YNiCoO4 [P2_1/m]; r²SCAN+U; ρ_calc: 5.75 g/cm³
L12 lanthanum tristannide [Pm-3m]; r²SCAN; incompressibility: 59 GPa [observed: bulk modulus 51.5 GPa (295 K, from elastic constants of the neutron phonon dispersion)]
La2NiN2 [I4/mmm], (110) surface, no spin; r²SCAN; E_vac − EF: 2.48 eV
Bi3RhZrIr3O14 [R-3m]; PBEsol; ρ_calc: 10.19 g/cm³; E_hull (compound itself excluded from the hull): 40 meV per atom; DOS(EF): 0.38 per eV per atom
In3Te4Br [C2]; r²SCAN+rVV10; volume per atom: 36.3 Å³ per atom
Fe7Pt4Ga [Pmmm]; r²SCAN; ρ_calc: 12.72 g/cm³; E_hull (compound itself excluded from the hull): 50 meV per atom; atomisation energy per atom: 5.11 eV atom⁻¹; DOS(EF): 0.58 per eV per atom
LuB3O6 [Pca21], no spin; r²SCAN; volume per atom: 8.5 Å³ per atom
DyMn2Co3 [P6/mmm]; r²SCAN; volume per atom: 14.9 Å³ per atom
GdBrCl [R3m], (0001) face; r²SCAN+rVV10; E_surf: 0.11 J m⁻²
Hf3Fe3Ga2Si [P-62m]; r²SCAN; shear modulus μ: 83 GPa; Young's modulus: 207 GPa
InHf3N5 [P6_3/mmc]; r²SCAN; formation energy from the elements: -1.34 eV atom⁻¹
Zr5Os3C [P4/mmm]; derived from r²SCAN and from the RPA on formation and cohesion (on r²SCAN's orbitals); discrepancy in energy of formation between the random-phase approximation and the exchange-correlation functional: 0.04 eV atom⁻¹
PdSnGe [P4/nmm]; r²SCAN; formation energy from the elements: -0.21 eV atom⁻¹
Rh2O3(II)-type ferric oxide [Pbcn], (211) face; r²SCAN+U; E_surf: 1.27 J m⁻² [observed: Fe2O3 (haematite, R-3c): mean surface energy 1.357 J/m² (surface free energy in vacuo)]
CsI2Cl [R3m]; r²SCAN; total magnetic moment per atom: 0.00 μB per atom
GaAlS3 [C2/m], treated as non-magnetic; r²SCAN+rVV10; formation energy from the elements: -0.96 eV atom⁻¹
MgGeO3 [P21/m]; DD-RSH-CAM with spin-orbit coupling; calculated lowest direct band-to-band transition energy minus band gap in DD-RSH-CAM: 0.05 eV
NiGaF5 [I-42d]; r²SCAN+U; ρ_calc: 4.80 g/cm³; E_hull (compound itself excluded from the hull): 36 meV per atom
Rh3WO8 [P2]; PBEsol; incompressibility: 241 GPa
CaMnO(SeO3) [P-1]; r²SCAN+U; volume per atom: 14.6 Å³ per atom
CsAu [P-43n], shells: Au 6s; PBEsol-1/2 on Au 6s; Eg (PBEsol-1/2, Au 6s corrected): 2.01 eV [observed: CsAu (Pm-3m): optical gap 2.6 eV (optical absorption)]
MgIn2SiN4 [P2_1/c]; r²SCAN; total magnetic moment per atom: 0.00 μB per atom
Mg5Ni3O8 [I4/mmm]; r²SCAN (remark: the magnetic order is undecided); max. atomic moment: 1.65 Bohr magnetons; net magnetization: 0.16 T; magnetic energy difference ΔE = E_other − EFM (lowest-energy other order): -133 meV per magnetic atom
ZnBe2Se3 [Cc]; r²SCAN+rVV10; ρ_calc: 4.74 g/cm³; E_hull (compound itself excluded from the hull): 12 meV per atom; atomisation energy per atom: 3.82 eV atom⁻¹
NiP2Se7 [C2/c]; r²SCAN+rVV10; formation energy from the elements: -0.04 eV atom⁻¹
Sc3Mn2Si3 [Cmcm]; r²SCAN; spin-spiral energy gain over the lowest collinear state: 0.0 meV per magnetic atom; magnitude of the spin-spiral wave vector q: 0 ° per nm; angle away from parallel or antiparallel alignment for the spiral's nearest rotating spins: 0.00 degrees
β-magnesium silicide; r²SCAN; total magnetic moment per atom: 0.00 μB per atom
Si8B12P [P-1], treated as non-magnetic; r²SCAN; ρ_calc: 2.37 g/cm³; atomisation energy per atom: 5.54 eV atom⁻¹
MnB4O7 [Pmn21], double counting: following, bands: pbesol, kelvin: 600; PBEsol+DMFT at 600 K; percentage of magnetic-ion-derived states at the poorer edge of the DMFT gap Eg, reported as 0 if Eg is zero or set by a wide band: 21 %
Fe3Co2Ga3 [R3m]; r²SCAN; formation energy from the elements: -0.07 eV atom⁻¹
VMn3 [Immm]; OFR2; total magnetic moment per atom: 0.45 μB per atom
Hg3As4O12Cl2 [R-3]; r²SCAN+rVV10; ρ_calc: 5.59 g/cm³; E_hull (compound itself excluded from the hull): 61 meV per atom; atomisation energy per atom: 3.53 eV atom⁻¹